Computed values

Compound, Symmetry, System, Functional, Remark, Result, lab value
hexagonal Ni3In, -, -, PBEsol, -, shear modulus of elasticity 63 GPa; elastic modulus 169 GPa, -
triclinic Ag4(S2O7)(SO4), "P1, No. 1", -, r2SCAN+rVV10, -, average volume per atom 13 Å³ per atom, -
Li3In3Sn5, P-43m, -, r2SCAN+rVV10, -, net magnetization 0.0 μ_B/atom, -
monoclinic Sc2VN3, "C2/m, No. 12", -, r²SCAN, -, average volume per atom 10 Å³ per atom, -
orthorhombic AuAl5Si4, "Cmcm, No. 63", -, r²SCAN, -, average volume per atom 19 Å³ per atom, -
monoclinic Cs2Mg3H8, "C2/m, No. 12", -, "the RPA on a reaction (on r2SCAN's orbitals, with some energies from r2SCAN)", from its rivals, average energy to remove all H2 in the random phase approximation 1.10 eV per molecule, -
rhombohedral PtSnO, "R-3m, No. 166", -, r2SCAN+rVV10, -, ρ 9.49 g/cm^3; atomization energy per atom 4.84 eV/atom, -
orthorhombic Fe3CoNi4B4, "Aem2, No. 39", -, r²SCAN, -, ΔEf -0.2 eV/atom, -
orthorhombic Pt2Ru3O7, "Cmc21, No. 36", -, r²SCAN, -, net magnetization 0.0 μ_B/atom, -
orthorhombic Ta2MnB4 (017), "Immm, No. 71", -, r²SCAN, -, surface energy per unit area 3.1 J/m², -
MoO2Cl, Cm, -, r2SCAN+rVV10, -, average volume per atom 17 Å³ per atom, -
tetragonal Ni6AlSi, "P4/mmm, No. 123", -, r²SCAN, -, maximum local magnetic moment 0.25 μB, -
Ba3Sc4O9, P-31c, (11-22) surface, r²SCAN, -, surface energy per unit area 1.1 J/m², -
K2SrSi4, P213, -, r²SCAN, -, average volume per atom 30 Å³ per atom, -
monoclinic Ba4CoFeN4, "P21/m, No. 11", -, r²SCAN, -, ρ 5.29 g/cm^3; E_hull (compound itself excluded from the hull) 38 meV per atom; atomization energy per atom 4.32 eV/atom, -
orthorhombic Al2VO4 (110), "Imma, No. 74", -, r²SCAN, may be polar, surface energy per unit area 1.6 J/m², -
hexagonal Hf3Ta3Sn5, "P63/mmc, No. 194", -, "the learned potential PET-MAD, at its own relaxed structure and not DFT's", -, V0 (MLIP-relaxed structure) 20.74 Å³ per atom; MLFF-predicted E_form after MLFF relaxation -0.283 eV/atom; MLIP energy above competing phases (MLIP-relaxed structures) -30 meV per atom, -
orthorhombic YCu2, "Imma, No. 74", -, r²SCAN, -, average volume per atom 18 Å³ per atom, volume 18.07 Å³/atom (diffraction)
InNbF8, P1, -, r2SCAN+rVV10, -, ΔEf -3.1 eV/atom, -
orthorhombic ReMnGe2, "Pmn21, No. 31", -, r²SCAN, -, ΔEf 0.0 eV/atom, -
Ni3GaAl, C2/m, -, r²SCAN, -, ρ 7.87 g/cm^3; E_hull (compound itself excluded from the hull) 21 meV per atom; atomization energy per atom 4.54 eV/atom; total density of states (TDOS) at EF 0.54 per eV per atom, -
Cs2ErGaBr6, P21/c, -, r²SCAN, 4f moments left out, net magnetization 0.0 μ_B/atom, -
tetragonal NaCe2Cl6, "P42/m, No. 84", -, r2SCAN+U, "not an altermagnet, but too close in energy to one to be ranked", degree of spin polarisation of a current flowing in the best direction 0.00 %; maximum altermagnetic splitting ΔE_max 0.00 eV; avg. altermagnetic splitting ΔE_avg 0.000 eV, -
tetragonal LiMnAs, "P4/nmm, No. 129", -, r²SCAN, -, average volume per atom 17 Å³ per atom, volume 18.72 Å³/atom (diffraction)